Computed values

In experiments on LiYbPb (P-6m2), a = 4.918, c = 10.921 Å (293 K, diffraction). r2SCAN meta-GGA gives LiYbPb (space group P-6m2) a lattice constant a of 4.885 Å, a lattice constant c of 10.72 Å, a density of 8.705 g/cm³ and a mean distance to the nearest neighbour of 2.965 Å. Experimentally, unstrained Ge2As2Te5 (trigonal, P-3m1) has a = 4.084, c = 17.01 Å and a density of 6.3 g/cm³ (X-ray density). r2SCAN+rVV10 predicts that Ge2As2Te5 (space group P-3m1, trigonal) (+0.5% uniaxial strain along [0001]) has a lattice constant a of 4.111 Å, a lattice constant c of 16.96 Å, a density of 6.240 g/cm³, a mean distance to the nearest neighbour of 2.888 Å, a shortest distance from As to its first shell of neighbours of 2.830 Å and a longest distance from As to its first shell of neighbours of 3.018 Å. r2SCAN meta-GGA predicts that ordered In0.2Ga0.2Al0.6Sb (space group R3m, rhombohedral) (R3m order with 14% unlike pairs) has a lattice constant a of 4.419 Å, a lattice constant c of 54.05 Å, a density of 4.765 g/cm³ and a mean distance to the nearest neighbour of 2.682 Å. r2SCAN+D3(BJ) predicts that SnTaHfSe6 (space group P3m1, trigonal) has a lattice constant a of 3.691 Å, a lattice constant c of 18.65 Å, a density of 7.184 g/cm³ and a mean distance to the nearest neighbour of 2.653 Å. r2SCAN meta-GGA predicts that HgAg2GeSe3Te (space group Cm, monoclinic) has a lattice constant a of 8.627 Å, a lattice constant b of 8.459 Å, a lattice constant c of 7.414 Å, a density of 6.361 g/cm³, a mean distance to the nearest neighbour of 2.521 Å and a β of the conventional cell of 124.6 °. HSE06+D3 gives carbon dioxide (CO2) (space group Pbcn, orthorhombic) (at 1.5 GPa) (remark: doubtful: two programs disagree under rVV10) a lattice constant a of 4.644 Å and a change in volume of -13.34 %. When TiO2 (Pbca) is measured, a = 9.19 Å (oP24, on the paper's own axes) and the density is 4170 kg/m³ (brookite). r2SCAN meta-GGA predicts that brookite TiO2 (space group Pbca) has a lattice constant a of 5.149 Å, a lattice constant b of 9.195 Å, a lattice constant c of 5.459 Å, a density of 4.104 g/cm³, a mean distance to the nearest neighbour of 1.889 Å and a shortest distance from Ti to its first shell of neighbours of 1.871 Å. r2SCAN meta-GGA predicts that Nb7Pt (space group R-3m) has a lattice constant a of 9.324 Å, a lattice constant c of 11.19 Å, a density of 9.999 g/cm³ and a mean distance to the nearest neighbour of 2.777 Å. r2SCAN meta-GGA gives ordered Cd0.5Hg0.5S0.5Se0.5 (space group Ima2, orthorhombic) (+3% biaxial strain in the (001) plane) a lattice constant a of 8.795 Å, a lattice constant b of 8.785 Å, a lattice constant c of 11.52 Å, a density of 6.328 g/cm³, a mean distance to the nearest neighbour of 2.602 Å and a shortest distance from Hg to its first shell of neighbours of 2.594 Å. r2SCAN meta-GGA predicts that RhNiV2 (space group Cmcm, orthorhombic) (+1% uniaxial strain along [100]) has a lattice constant a of 5.894 Å, a lattice constant b of 6.437 Å, a lattice constant c of 5.343 Å, a density of 8.633 g/cm³, a mean distance to the nearest neighbour of 2.474 Å and a shortest distance from V to its first shell of neighbours of 2.371 Å. r2SCAN+rVV10 gives VMo3Se3Te5 (space group P3m1, trigonal) a lattice constant a of 3.470 Å, a lattice constant c of 27.44 Å, a density of 7.043 g/cm³, a mean distance to the nearest neighbour of 2.625 Å, a shortest distance from Se to its first shell of neighbours of 2.493 Å and a longest distance from Se to its first shell of neighbours of 2.559 Å. r2SCAN meta-GGA predicts that Hf3B4 (space group Immm, orthorhombic) (at 15 GPa) has a lattice constant a of 3.121 Å, a lattice constant b of 3.422 Å, a lattice constant c of 14.31 Å, a density of 12.58 g/cm³, a mean distance to the nearest neighbour of 2.086 Å and a shortest distance from Hf to its first shell of neighbours of 2.434 Å.